Computed values

[r2SCAN+D3(BJ)] C18H10Cl2O2S2 (space group P-1): a-axis lattice constant = 3.826 angstrom, b = 8.759 angstrom, cell parameter along the c axis = 11.20 angstrom, calculated density = 1.750 g/cm^3, average distance from each atom to its closest neighbor = 1.266 angstrom; vs measured: a = 3.861, b = 8.825, c = 11.232 Å (single crystal, 130 K, single-crystal X-ray diffraction, on the paper's own axes)